{"formula": "hafnium germanate(101) slab", "sg": "I4₁/a", "case": "4.4-Å-thick slab", "xc": "hybrid DFT (HSE06)", "calculated band gap [eV]": 5.2}
{"formula": "UHg2", "sg": "P6/mmm", "case": "(10-10) surface, 17.6 Å film", "xc": "WC", "calculated band gap [eV]": 0.0}
{"formula": "VAlO₃(100) slab", "sg": "P2₁/m", "case": "9.8-Å-thick slab", "xc": "r²SCAN+D3(BJ)-ATM", "remark": "not the ground state", "calculated band gap [eV]": 0.8}
{"formula": "yttrium orthoaluminate(010) slab", "sg": "Pmc2₁", "case": "11.3-Å-thick slab", "xc": "DFT (PBEsol)", "calculated band gap [eV]": 3.7}
{"formula": "ZrAg₄", "case": "(001) slab, ~14 Å thick ({110} of the parent cubic lattice), outermost Ag replaced by Cd", "xc": "HSE12+SOC", "calculated band gap [eV]": 0.0}
{"formula": "SnHgS₂(100) slab", "sg": "P1̄", "case": "11.2-Å-thick slab", "xc": "DFT (PBEsol)", "calculated band gap [eV]": 0.0}
{"formula": "SrCuSeF(100) slab", "sg": "P4/nmm", "case": "6.0-Å-thick slab", "xc": "GW (G0W0 from PBEsol)", "calculated band gap [eV]": 2.3, "measured": "SrCuSeF (P4/nmm): band gap = 2.8 eV (film, UV-vis-NIR optical transmission)"}
{"formula": "In₈GaBi₂(001) slab", "sg": "Immm", "case": "8.1-Å-thick slab", "xc": "DFT (PBEsol)", "calculated band gap [eV]": 0.0}
{"formula": "CaIr2In7", "sg": "I4/mmm", "case": "(100) surface, 9.1 Å film", "xc": "MS0", "calculated band gap [eV]": 0.0}
{"formula": "CuZnHgBSe₄", "sg": "C2", "xc": "DFT-LDA", "calculated band gap [eV]": 0.2}
{"formula": "Nb3WMo6", "sg": "P21/m", "case": "(010) surface, 9.0 Å film", "xc": "HSE03", "calculated band gap [eV]": 0.0}
{"formula": "LiH2N", "sg": "C2/c", "case": "sheet, 3 layers", "xc": "rVV10", "calculated band gap [eV]": 2.5}
{"formula": "Nb₃V₂N₅", "sg": "Cm", "xc": "rSCAN", "calculated band gap [eV]": 0.0}
{"formula": "BeZn₃SeTe₃", "sg": "Cm", "xc": "HISS", "calculated band gap [eV]": 2.3}
{"formula": "YScS₃", "sg": "Cmcm", "xc": "WC", "calculated band gap [eV]": 0.4}
{"formula": "OsAl(110) slab", "sg": "Pm3̄m", "case": "12.7-Å-thick slab", "xc": "hybrid DFT (HSE06)", "calculated band gap [eV]": 0.0, "measured": "bulk OsAl (Pm-3m): band gap = 0 eV (a metal, no gap)"}
{"formula": "Pd₃Au₃In₂", "sg": "Pmmm", "xc": "vdW-DF3-opt1", "calculated band gap [eV]": 0.0}
{"formula": "EuPtGe", "sg": "P213", "case": "(001) surface, 6.5 Å film", "xc": "hybrid DFT (HSE06)", "calculated band gap [eV]": 0.0, "measured": "bulk EuPtGe (P213): band gap = 0 eV (metallic, no gap)"}
{"formula": "BaRh₂Zn", "sg": "R3̄m", "xc": "HSEsol", "calculated band gap [eV]": 0.0}
{"formula": "HfZrSe₃Te", "sg": "C2/m", "case": "2D form, 1-layer slab", "xc": "HISS", "calculated band gap [eV]": 0.9}
{"formula": "Ti₂V₂Mn", "sg": "Fmmm", "xc": "r²SCAN+rVV10", "calculated band gap [eV]": 0.0}
{"formula": "Fe₅Pt₃Pd₂", "sg": "P4/mmm", "xc": "DFT (PBEsol)", "calculated band gap [eV]": 0.0}
{"formula": "Ga2Ti2O7", "sg": "P21/c", "case": "(010) surface, 9.8 Å film", "xc": "WC", "calculated band gap [eV]": 2.6}
{"formula": "Ru₄Ag₂Cu₅Ni", "sg": "Cm", "xc": "DFT (r2SCAN)", "calculated band gap [eV]": 0.0}
{"formula": "Ir₂CoZn(110) slab", "sg": "P4mm", "case": "7.6-Å-thick slab", "xc": "DFT-LDA", "calculated band gap [eV]": 0.0}
{"formula": "CaPtAl(010) slab", "sg": "Pbcm", "case": "7.5-Å-thick slab", "xc": "rev-vdW-DF2", "calculated band gap [eV]": 0.0}
{"formula": "Ga₂AlSb₃(101̄0) slab", "sg": "P6₃mc", "case": "3.7-Å-thick slab", "xc": "HISS+SOC", "calculated band gap [eV]": 2.1}
{"formula": "Sb3Se4", "sg": "R-3m", "xc": "rVV10", "calculated band gap [eV]": 0.0}
{"formula": "YbTl₃", "case": "(111) slab, ca. 8 Å thick", "xc": "HSEsol", "remark": "4f levels left out", "calculated band gap [eV]": 0.0}
{"formula": "Fe₂PdNi₆", "sg": "C2/m", "xc": "DFT (PBEsol)", "calculated band gap [eV]": 0.0}
{"formula": "Pt2CoAl3", "sg": "P4/mmm", "xc": "DFT (r2SCAN)", "calculated band gap [eV]": 0.0}
{"formula": "CoNi5", "sg": "P4/mmm", "case": "(110) surface, 6.9 Å film", "xc": "HSE12", "calculated band gap [eV]": 0.0}